First-principles data

α-GaPO$_4$ by SevenNet-0 (machine-learned potential) => cell volume per atom 13.7 Å^3/atom [expt.: volume = 12.74 Å³/atom (293 K, diffraction)]
2H delafossite CuAlO$_2$, +2% biaxial strain in the (0001) plane by vdW-DF-C09 => calculated electronic band gap 2.00 eV
CsGeFI2 [P4/mmm] by DFT (PBEsol) => density 4.920 g/cm3, mean nearest-neighbour distance 2.835 Å, unit-cell edge length a 6.116 Å, c lattice constant 4.317 Å, ⟨d⟩ from the F site to its 2 NNs 2.158 Å
HfTi3O8 [C222], +3% biaxial strain in the (100) plane, other dimensions held by DFT (PBEsol) => strain-induced change in total energy 24.66 meV per atom, average in-plane stress (σ$_{xx}$ + σ$_{yy}$)/2 (tensile > 0) 10.86 GPa
CaAgAs [P63/mmc], on the lattice of SrAgAs by DFT-LDA => G$_{VRH}$ 24.49 GPa, polycrystalline Young's modulus (Hill) 61.97 GPa, c$_{11}$ 114.7 GPa, c$_{12}$ 58.00 GPa, c$_{13}$ 11.70 GPa, c$_{33}$ 53.44 GPa
ordered Sn$_{0.25}$Si$_{0.75}$O$_2$ [C2/m, No. 12] by DFT (PBEsol) => calculated electronic band gap 3.00 eV
KNaCl2 [P-3m1], -0.75% biaxial strain in the (0001) plane by DFT (PBE) => lowest optical-branch frequency at the BZ center (negative for an imaginary mode) 93.48 1/cm, average ε$_∞$ 2.408
Zr5Sn3Se [P63/mcm], +1.6% biaxial strain in the (0001) plane by PET-OMAD-S (machine-learned potential) => strain-induced change in total energy 7.890 meV per atom, average in-plane stress (σ$_{xx}$ + σ$_{yy}$)/2 (tensile > 0) 3.718 GPa
rock-salt SnSe [Fm-3m] by DFT (PBE) (remark: doubtful) => G$_{VRH}$ 31.08 GPa, polycrystalline Young's modulus (Hill) 76.97 GPa, c$_{44}$ 20.29 GPa, Poisson's ratio (Hill) 0.238, longitudinal wave speed c$_L$ in a polycrystal 3.943 km s⁻¹, v$_t$ (polycrystal) 2.311 km s⁻¹ [expt.: SnSe (Pnma): Poisson's ratio = 0.37 (ultrasonic pulse echo), transverse speed of sound = 1250 m/s (ultrasonic pulse echo); SnSe (α, Pnma): shear modulus = 16 GPa, Young's modulus = 39 GPa, longitudinal speed of sound = 2717 m/s]
Zn$_3$S$_2$Se [P3m1, No. 156] by DFT (PBEsol) => lowest optical-branch frequency at the BZ center (negative for an imaginary mode) 57.04 1/cm
ordered Sr$_{0.5}$Ca$_{0.5}$TiO$_3$ [I$\bar{4}$2m, No. 121], -3% biaxial strain in the (001) plane by rigid-ion Morse (force field) => strain-induced change in total energy 17.96 meV per atom, average in-plane stress (σ$_{xx}$ + σ$_{yy}$)/2 (tensile > 0) -8.504 GPa
SnSi11 [C222], -1.6% biaxial strain in the (001) plane by DFT (PBEsol) => cell volume per atom 15.7 Å^3/atom
ScPb$_2$TaO$_6$ [Amm2, No. 38] by LAK => calculated electronic band gap 3.48 eV
SrNbO$_3$ [P4/mbm, No. 127], -0.8% uniaxial strain along [001] by PET-OMat-S (machine-learned potential) => strain-induced change in total energy 0.753 meV per atom, uniaxial normal stress (compression negative) -2.174 GPa
ordered SnS$_{0.5}$SeTe$_{0.5}$ [P3m1, No. 156] by DFT-LDA => cell volume per atom 25.2 Å^3/atom
ordered TiSi$_{0.5}$Ge$_{0.5}$ [Pmma, No. 51], +4.5% biaxial strain in the (100) plane by WC => density of states within about 0.2 eV of the Fermi energy 0.417 states/eV per atom
Ti$_3$CN$_2$ [P$\bar{3}$m1, No. 164], +1% biaxial strain in the (11-20) plane by PET-OMAD-S (machine-learned potential) => cell volume per atom 9.6 Å^3/atom
cubic perovskite CsSnF$_3$ by PET-OMat-S (machine-learned potential) => bulk elastic modulus 41 GPa
zinc-blende AlAs by r2SCAN meta-GGA => cell volume per atom 22.9 Å^3/atom [expt.: volume = 22.67 Å³/atom (diffraction)]
TiRuTe [F$\bar{4}$3m, No. 216] by GW (G₀W₀@PBE) => calculated smallest direct gap 1.375 eV
Mg$_4$InFeO$_7$ [P6$_3$/mmc, No. 194] by PBE+U => heat of formation -2.56 eV atom⁻¹
FeSe [P63mc] by DFT-LDA => density of states within about 0.2 eV of the Fermi energy 0.820 states/eV per atom, mean Fermi velocity ⟨v$_F$⟩ 2.575 10⁵ m/s, spin polarisation near the Fermi level -22.08 %, max. atomic spin moment m$_s$ 1.240 μB
corundum-type In$_2$O$_3$ [R$\bar{3}$c, No. 167], +1% biaxial strain in the (11-20) plane by DFT (PBEsol) => strain-induced change in total energy 1.751 meV per atom, average in-plane stress (σ$_{xx}$ + σ$_{yy}$)/2 (tensile > 0) 2.277 GPa
GaVS$_2$Se$_2$ [P2/m, No. 10] by DFT (PBEsol) => calculated electronic band gap 0.00 eV
HfSi2O6 [C222] by DFT (PBEsol) (remark: doubtful) => cell volume per atom 17.0 Å^3/atom
ordered Sn$_{0.1}$Ge$_{0.1}$Si$_{0.8}$C [Pm, No. 6] by GFN1-xTB (tight binding) (remark: doubtful) => conduction-band effective mass 0.48 mₑ
Cs$_2$CuScCl$_6$ [P$\bar{3}$m1, No. 164], on the lattice of Cs2CuAlCl6 by PET-OMAD-S (machine-learned potential) => lowest optical-branch frequency at the BZ center (negative for an imaginary mode) -29.50 1/cm
Co$_2$PtPd [Cmmm, No. 65], spins alternating (001) planes by DFT (PBE) => density 13.02 g/cm3, mean nearest-neighbour distance 2.647 Å
In4P3Sb [P3m1] by LAK (remark: doubtful: it includes the strain energy of another functional's geometry) => heat of formation -0.37 eV atom⁻¹
ScAl3O6 [R3], -0.5% biaxial strain in the (0001) plane by DFT (PBEsol) => cell volume per atom 9.2 Å^3/atom
RbCuTiN2 [P-4m2], -1.5% uniaxial strain along [100] by PET-MAD-S 1.6 (machine-learned potential) => strain-induced change in total energy 1.585 meV per atom, uniaxial normal stress (compression negative) -1.919 GPa
Janus SnSSe [P3m1], +1% biaxial strain in the (0001) plane by PBE0 => calculated electronic band gap 2.02 eV [expt.: SnSSe (alloy, P-3m1): band gap = 1.59 eV (nanostructure, diffuse reflectance)]